Computed values

fcc Sb (space group Fm-3m) | vdW-DF-C09 | atomic volume 27 A^3/atom [experiment: volume = 24.49 Å³/atom (diffraction)]
wolframite-type ScNbO4 (space group P2/c), -2% biaxial strain in the (001) plane | r2SCAN | E(ε) − E(0) 9.868 meV/atom | mean in-plane stress σ_∥ (positive = tensile) -6.534 GPa
ScGe2SbTe5 (space group P3m1), under biaxial strain of -0.75% in the (0001) plane | rev-vdW-DF2 | directionally averaged hole effective mass (harmonic mean) 0.136 m_0 | E(ε) − E(0) 0.901 meV/atom | mean in-plane stress σ_∥ (positive = tensile) -0.634 GPa
Ag3Bi2SbSe6 (space group P-3m1), shear strain of +3.6% between the [1-100] and [0001] directions | PBE | E(ε) − E(0) 1.924 meV/atom | stress in shear 0.702 GPa
B2NP (space group R3m), +2.4% uniaxial strain along [0001] | PBEsol | lowest zone-center optical phonon frequency (negative if imaginary) 295.1 cm⁻¹
ordered Ga0.375Al0.625As (space group P3m1), P3m1-ordered, unlike-pair fraction 38% | GFN1-xTB (tight binding) | E_rel (reference: P3m1 ordering, 25% unlike pairs) -5.934 meV/atom
In2GaSb2As (space group Cm) | PET-MAD-S 1.6 (machine-learned potential) | atomic volume 31 A^3/atom
SnReTe4 (space group P3m1) | PBE | density of electronic states g(E) within roughly 0.2 eV on either side of the Fermi level 0.871 states/eV per atom
HfTe2, two-dimensional crystal | RPBE | work function Φ 4.7 eV
Ta3V3B8 (space group Cm), under biaxial strain of -1.2% in the (001) plane | PBEsol | atomic volume 9 A^3/atom
AlB5N6 (space group R32) | PBE+D3(BJ) | lattice parameter along the a axis 4.527 Å | c 19.29 Å | density 2.402 g/cm3 | mean NN distance 1.487 Å | shortest bond length from B to its first coordination sphere 1.412 Å | maximum distance from B to its first-shell neighbors 1.509 Å
CuPt-ordered Ga0.5Al0.5As (space group R3m) | PBE | lowest zone-center optical phonon frequency (negative if imaginary) 65.58 cm⁻¹
zinc-blende InSb (space group F-43m) | PET-OMat-S (machine-learned potential) | atomic volume 36 A^3/atom [experiment: volume = 34.12 Å³/atom (diffraction)]
PbZn2I6 (space group R3m) | MACE-MPA-0+D3(BJ) (machine-learned potential) | atomic volume 34 A^3/atom
Ti3Ta2Al11 (space group P4mm) | PET-OMAD-S (machine-learned potential) | lowest zone-center optical phonon frequency (negative if imaginary) 74.22 cm⁻¹
perovskite KMgH3, under biaxial strain of +0.75% in the (001) plane | SevenNet-l3i5 (machine-learned potential) (remark: without LO-TO splitting) | highest optical phonon frequency at Γ 932 cm⁻¹
SrSc2ZrO6 (space group R32) | PBEsol | atomic volume 13 A^3/atom
AlVO4 (space group Cmmm) | LAK | electron effective mass m* 1.00 m_0
Ta5NbN6 (space group P-6) | SevenNet-0 (machine-learned potential) | enthalpy of formation -1.0 eV/atom
pyrochlore Bi2Os2O7 | r2SCAN | lattice parameter along the a axis 10.38 Å | density 10.82 g/cm3 | mean NN distance 2.071 Å
Cu | PBE | second-order elastic constant C44 74.14 GPa | Poisson's ratio (Voigt–Reuss–Hill average) 0.340 | longitudinal acoustic velocity (polycrystalline average) 4.780 km s⁻¹ | S-wave velocity of the polycrystalline material 2.351 km s⁻¹ | elastic Debye temperature θ_D 341.5 K [experiment: C44 = 75.4 GPa (at room temperature, by averaging published measurements, on single crystals), Poisson's ratio = 0.34 (fcc, 293 K), longitudinal speed of sound = 4560 m/s, or 4.56 km/s, transverse speed of sound = 2245 m/s (polycrystal, unstressed, polarised perpendicular to later stress axis, EMAR), Debye temperature = 315 K (fcc, mean value)]
InB3O6 (space group C2) | PBE | ⟨d⟩ from the In site to its 6 NNs 2.224 Å
Hf3MoC4 (space group R-3m), under biaxial strain of +1.5% in the (0001) plane | PBEsol | lattice parameter along the a axis 3.252 Å | c 31.07 Å | density 11.90 g/cm3 | mean NN distance 2.271 Å | shortest bond length from Hf to its first coordination sphere 2.298 Å | maximum distance from Hf to its first-shell neighbors 2.303 Å
RbLuSbI (space group R3m), 4 GPa | PBEsol | directionally averaged hole effective mass (harmonic mean) 0.547 m_0
TiTaN2 (space group P4/mmm) | AM05 | density of electronic states g(E) within roughly 0.2 eV on either side of the Fermi level 0.445 states/eV per atom | mean magnitude of the group velocity on the Fermi surface 8.089 10⁵ m/s
Fe2RhNi5 (space group Pmmm) | PBE | enthalpy of formation -0.1 eV/atom
half-Heusler MgAuSn, 6 GPa | PBE | atomic volume 21 A^3/atom [experiment: MgAuSn (F-43m) at ambient pressure: volume = 21.95 Å³/atom (diffraction)]
Pb2Bi2Te5 (space group Cm) | r2SCAN (remark: doubtful: it includes the strain energy of another functional's geometry) | enthalpy of formation -0.3 eV/atom [experiment: Pb2Bi2Te5 (P-3m1): formation enthalpy = -225 kJ/mol, or -0.259 eV/atom]
ε-Lu2S3, uniaxial [11-20] strain of +2%, laterally clamped | PBEsol (remark: doubtful) | electron effective mass m* 0.88 m_0
La3TiBi2O9 (space group Cmmm) | MACE-MPA-0 (machine-learned potential) (remark: without LO-TO splitting) | highest optical phonon frequency at Γ 630 cm⁻¹
GeBiSbS4 (space group I-4m2) | PBE | enthalpy of formation -0.2 eV/atom
CoGe (space group Pm-3m) | r2SCAN | density of electronic states g(E) within roughly 0.2 eV on either side of the Fermi level 0.247 states/eV per atom | mean magnitude of the group velocity on the Fermi surface 8.263 10⁵ m/s | electron spin polarization in an energy window around E_F 29.73 % | highest spin magnetic moment among all atomic sites 0.976 μB